DFT results

With optB88-vdW, we obtain for chalcopyrite-type zinc germanium phosphide a volume per atom of 21 Å³/atom. Experiment gives it a volume of 20.05 Å³/atom (diffraction).

With vdW-DF-C09, we obtain for BGaP$_{2}$ [R3m] (remark: without LO-TO splitting) a highest phonon wavenumber at q = 0 (without LO–TO splitting) of 723 cm⁻¹.

Calculations on wurtzite aluminum arsenide with r²SCAN0 yield a calculated energy gap of 3.3 eV. Experimentally, AlAs (zincblende, F-43m) has a band gap of 2.13 eV (300 K, indirect).

Calculations on a 2D sheet of SSeTi with MACE-MPA-0 (machine-learned potential) yield an in-plane ⟨Y$_{2D}$⟩ of 69.59 N/m.

Calculations on beta-molybdenum digermanide [I4/mmm] (+1% biaxial strain in the (001) plane) with CHGNet 0.3.0 (machine-learned potential) (remark: without LO-TO splitting) yield a highest phonon wavenumber at q = 0 (without LO–TO splitting) of 161 cm⁻¹.

Calculations on LaSi2 [P4132] with rSCAN yield a DOS within ~0.4 eV of E$_{F}$ of 0.669 states/eV per atom.

Calculations on Au3Sb [P-6m2] with PET-OMat-S (machine-learned potential) (remark: without LO-TO splitting) yield a highest phonon wavenumber at q = 0 (without LO–TO splitting) of 131 cm⁻¹.

Calculations on ordered WS$_{0.5}$Se$_{1.5}$ [P3m1] (-1% uniaxial strain along [1-100]) with GFN1-xTB (tight binding) yield a calculated min. direct gap of 1.734 eV.